Calculated properties

* MoO3 (molybdenum oxide) (#63): r2SCAN+rVV10 volume per atom 14.1 Å3/atom; vs experimental value: MoO3 (Pnma): volume = 12.69 Å³/atom (diffraction)
* Tl2CdSnSe4 (I-42m): DFT-r2SCAN volume per atom 28.9 Å3/atom
* Ba3BO3P (#194): r2SCAN, averaged at 300 K ⟨m_h*⟩ 0.80 mₑ
* CaRhH3 (calcium rhodium hydride) (#221): isotropic Eliashberg theory in PBEsol isotropic Migdal–Eliashberg critical temperature 0.0 K
* Pb2GeS4 (#72): DFT-r2SCAN ρ_calc 4.80 g cm⁻³, decomposition energy (negative if stable) 88 meV per atom, cohesive energy of the solid 3.55 eV atom⁻¹
* SnOBr2 (#71): DFT-HSE06 calculated E_gap 2.39 eV
* HgKAsO4 (#43): DFT-r2SCAN total magnetic moment per atom 0.00 μB per atom
* GaLiKCsF6 (#129): DFT-r2SCAN ρ_calc 4.17 g cm⁻³, decomposition energy (negative if stable) 19 meV per atom, cohesive energy of the solid 4.21 eV atom⁻¹
* BiScN2 (bismuth scandium nitride) (#166): r2SCAN+rVV10 volume per atom 13.9 Å3/atom
* Rb2CdZnP2 (rubidium cadmium zinc phosphide) (#25), gap: HSE06, wavelength: 589, thickness: 500: an independent-particle absorption spectrum (r2SCAN, shifted to HSE06's gap) calculated blueshift of the optical absorption onset from the electronic band gap 0.14 eV, polarization anisotropy of the absorption onset 1.53 eV, absorption coefficient at 589 nm 8.90 per μm, photovoltaic efficiency limit for an absorber thickness of 500 nm 27.8 %
* Na6MgCH4I8 (#216): G0W0@r2SCAN (with r2SCAN's spin-orbit coupling added) calculated minimum direct band gap (G0W0+SOC) 5.68 eV, calculated ΔE_g (direct minus fundamental, SOC-corrected G0W0) 0.00 eV
* MgC4O4 (#12): DFT-r2SCAN ΔE_f -1.08 eV atom⁻¹